Q: What does vdW-DF-C09 give for Ru₂NiCu₅ (space group No. 156)?
A: The average DOS within approximately ±0.2 eV of the Fermi level is 0.836 states/eV per atom.

Task: estimate the PBEsol result for SrLaO₄ (space group No. 8).
Answer: atomic volume 16 Å³ per atom

Task: estimate the PBEsol result for Sc₂Te₃ (scandium sesquitelluride) (space group No. 70).
Answer: atomic volume 29 Å³ per atom
Experiment gives it a volume of 29.41 Å³/atom (298 K, diffraction).

Q: What does r2SCAN give for YVS₄ (space group No. 88)?
A: The hole effective mass (harmonic mean over directions) is 1.357 m_0.

Q: What does HSE06 give for LiBaCa₃B₃N₆ (space group No. 166)?
A: The calculated minimum direct band gap is 4.370 eV.

Q: What does PBEsol give for CuAg₃Cd₂Ge₂S₄Se₄ (space group No. 5) (remark: doubtful: the gap is so narrow that the bands may be crossed or inverted)?
A: The calculated band gap is 0.0 eV.

Q: What does HSE06 give for V₂PdAu (space group No. 123) (with the lattice vectors of V₂PdCu)?
A: The calculated band gap is 0.0 eV.

Task: estimate the OFR2 result for Al₄Nb₃C₆ (space group No. 166) (remark: doubtful: it includes the strain energy of another functional's geometry).
Answer: formation energy from the elements -0.4 eV atom⁻¹

Task: estimate the PBEsol result for ZrCoNiZn (space group No. 22) (+1.5% equibiaxial strain in (110)) (remark: doubtful: it relaxed to a cell whose proportions differ from the given one's by over 8%).
Answer: atomic volume 13 Å³ per atom

Task: estimate the LDA result for WSn₃S₂Se₆ (space group No. 10) (remark: doubtful: it includes the strain energy of another functional's geometry).
Answer: formation energy from the elements -0.3 eV atom⁻¹

Q: What does OFR2 give for Mo₂IrO₆ (space group No. 164) (under 5 GPa) (remark: not the ground state)?
A: The magnetic moment per atom is 0.4 μ_B/atom.

Q: What does rev-vdW-DF2 give for CdSb₂S₄ (space group No. 166)?
A: The calculated band gap is 0.5 eV.

Task: estimate the rVV10 result for ordered PtSe₁.₂Te₀.₈ (space group No. 164) (-0.75% strain applied along the [11̄00] axis).
Answer: average DOS within approximately ±0.4 eV of the Fermi level 0.396 states/eV per atom, strain energy Es 0.427 meV atom⁻¹ and axial stress under uniaxial loading (tensile positive) -0.764 GPa

Task: estimate the PBEsol result for MgSb2O6 (space group C2/m).
Answer: k at 193 nm 0.516

Q: What does mTASK give for GeS₂ (germanium(IV) sulfide) (space group No. 137) (under 1 GPa)?
A: The conduction-band effective mass is 0.30 m_0.

Task: estimate the PBEsol result for PdCu8 (space group I4/mmm) (+1.2% uniaxial strain along [001]).
Answer: strain energy Es 0.398 meV atom⁻¹ and axial stress under uniaxial loading (tensile positive) 1.087 GPa